[SevenNet-0 (machine-learned potential)] Al1 Cs2 F6 Rb1 (Fm-3m): cell volume per atom = 19 Å3/atom
[HSE06] As1 Ta1 Y1 (I4/mmm): cell volume per atom = 20 Å3/atom
[MS-B86bl] Al2 In1 P3 (I-4m2), ε_biax = -1% in the (001) plane: cell volume per atom = 22 Å3/atom
[rev-vdW-DF2] Mo1 Nb2 Ta1 (Cmm2): cell volume per atom = 17 Å3/atom
[HSE06] Ag2 Cd5 Ir4 Mg1 (I4/mmm): cell volume per atom = 17 Å3/atom
[PBEsol] ZrRh2Ga (Immm): cell volume per atom = 15 Å3/atom
[r²SCAN+D3(BJ)] Pt2 Se6 Ti1 (P-3m1), P = 8 GPa: cell volume per atom = 19 Å3/atom
[r²SCAN+rVV10] LiSrN (P42/mmc): cell volume per atom = 18 Å3/atom
[r2SCAN] Al2 C4 Mo3 W3 (P3m1): cell volume per atom = 12 Å3/atom
[PBEsol] Cu2 Sc3 Zn1 (P4/mmm): cell volume per atom = 17 Å3/atom
[r2SCAN] C1 N3 Nb4 (P-3m1): cell volume per atom = 11 Å3/atom
[vdW-DF3-opt2] ordered In0.25Ga0.75As (I-42m): cell volume per atom = 25 Å3/atom
[PET-OMat-S (machine-learned potential)] Cu2 Ge1 Hg1 S2 Te2 (Fmm2), ε_biax = -1.6% in the (010) plane: cell volume per atom = 24 Å3/atom
[HSE06] Mg1 Pb2 S4 Sn1 (P2/m): cell volume per atom = 24 Å3/atom
[r2SCAN] ordered LaAl0.75Ga0.25 (Cm): cell volume per atom = 29 Å3/atom
[r²SCAN+D3(BJ)] HgZn4STe4 (R3m), +1% uniaxial strain along [1-100]: cell volume per atom = 28 Å3/atom
[HSE06+D3(BJ)] Pt1 S6 V1 Zr1 (P3m1): cell volume per atom = 19 Å3/atom
[PBEsol] O3 Y2 (C2/m): cell volume per atom = 13 Å3/atom; vs lab value: O3 Y2 (Ia-3): volume 14.89 Å³/atom (diffraction)
[HISS] Ga1 Si1 Ta6 (Pm-3): cell volume per atom = 17 Å3/atom
[MS-B86bl] Ru3 Sb1 (P6_3/mmc): cell volume per atom = 15 Å3/atom
[PBEsol] wurtzite BAs (P6_3mc), P = 16 GPa: cell volume per atom = 12 Å3/atom; vs lab value: BAs (F-43m) at ambient pressure: volume 13.63 Å³/atom (diffraction)
[PBEsol] zinc blende CdS, uniaxial strain ∥ [001]: -1%: cell volume per atom = 25 Å3/atom; vs lab value: unstrained CdS (F-43m): volume 24.81 Å³/atom (diffraction)
[MACE-MPA-0 (machine-learned potential)] C1 Ga1 O1 Sc1 (P6_3mc): cell volume per atom = 12 Å3/atom
[HSE06] Ag1 Cl6 Ir1 K2 (P-3m1), uniaxial strain ∥ [1-100]: -0.5%: cell volume per atom = 29 Å3/atom